DFT results

## ordered SnPtSe₂.₅S₁.₅, freestanding sheet
HSE06@PBE results
remark: doubtful: the reference from which the result counts may be unsound
electron affinity: 4.35 eV

## monoclinic ordered In₀.₅Al₀.₂₅Ga₀.₂₅P (Cm, No. 8)
r2SCAN+D4 results
volume: 22.7 Å³ per atom

## tetragonal ordered Zr₀.₅Hf₀.₅O₂ (I-4m2, No. 119)
HSE06@PBE results
theoretical band gap: 5.99 eV

## orthorhombic BaTiO₃ (barium titanium oxide) (Pmm2, No. 25), iron at the titanium position (FeTi), biaxial ε_∥ = -3% on (100), doping level 1/8
DFT-PBEsol results
net spin moment of the cell: 4 μB
largest spin moment on one atom: 2.828 μB

## cubic SrSnO3 (Pm-3m)
HSE06@PBE results
theoretical band gap: 2.78 eV
measured: SrSnO3 (Pnma): optical gap 3.88 eV (298 K, direct allowed transition, undoped, UV-visible absorption)

## hexagonal ordered In₀.₅Al₀.₅O (P6₃/mmc, No. 194), neutral vacant aluminum site (VAl), 32-atom simulation cell
DFT-PBEsol results
remark: doubtful: the moment doesn't fit the electron count, so bands are partly filled on this k-mesh
net spin moment of the cell: 1.5 μB
largest spin moment on one atom: 0.157 μB

## orthorhombic TiGeO₄ (Imm2, No. 44), (100) surface plane, film 7.4 angstroms in thickness
DFT-PBEsol results
ionization energy: 7.95 eV

## tetragonal Zr₄CoAu intermetallic (I422, No. 97), neutral zirconium-on-cobalt antisite (ZrCo), 24-atom simulation cell
optB88-vdW results
density of states within about 0.4 eV of the Fermi level: 1.292 states/eV per atom

## 2H-MoSSe (P6₃mc, No. 186), neutral molybdenum-on-sulfur antisite (MoS), 24-atom simulation cell
rev-vdW-DF2 results
mean outward shift of the defect site's first shell of neighbours: -0.058 Å
largest shift of a host atom: 0.080 Å

## monoclinic CoAuSe₄ (cobalt gold selenide) (P2₁/c, No. 14), (010) surface plane, film 9.0 angstroms in thickness
RPBE results
remark: doubtful: it includes the strain energy of another functional's geometry
surface energy: 0.19 J/m²

## trigonal Ge₃As₄ (P31c, No. 159), carbon at the arsenic position (CAs) (site 2 of 4), 1 out of 16
DFT-PBE results
remark: doubtful: it includes the strain energy of another functional's geometry
substitution energy: 2.15 eV

## monoclinic Hf₂ZrWC₄ (hafnium zirconium tungsten carbide) (C2/m, No. 12), (010) surface plane, film 4.8 angstroms in thickness
DFT (r2SCAN) results
remark: doubtful: it includes the strain energy of another functional's geometry
surface energy: 3.41 J/m²

## orthorhombic W₂MoGe₂Si₄ (Fmm2, No. 42), titanium at the tungsten position (TiW) (next to 2 Ge and 8 Si), 1 out of 6
r2SCAN+SOC results
density of states within about 0.4 eV of the Fermi level: 0.224 states/eV per atom

## zircon-type HfSiO₄
DFT-PBE results
shear modulus (Hill average): 106.4 GPa
Young's modulus (Hill average): 274.5 GPa
elastic constant C11: 406.8 GPa
elastic constant C12: 64.02 GPa
elastic constant C13: 144.9 GPa
elastic constant C33: 464.8 GPa
measured: Young's modulus 297 GPa (powder, nanoindentation)

## trigonal MgAg intermetallic (P3m1, No. 156), neutral vacant magnesium site (VMg) (site 6 of 6), 48-atom cell, Mg-rich growth conditions
DFT-PBE results
remark: doubtful: it includes the strain energy of another functional's geometry
formation energy: 0.89 eV

## cubic ZrN, vanadium at the zirconium position, 1 out of 16
DFT-PBEsol results
lattice constant a: 4.533 Å
mean distance from the doped site to its 6 nearest neighbours: 2.225 Å
change in volume per atom: -1.412 %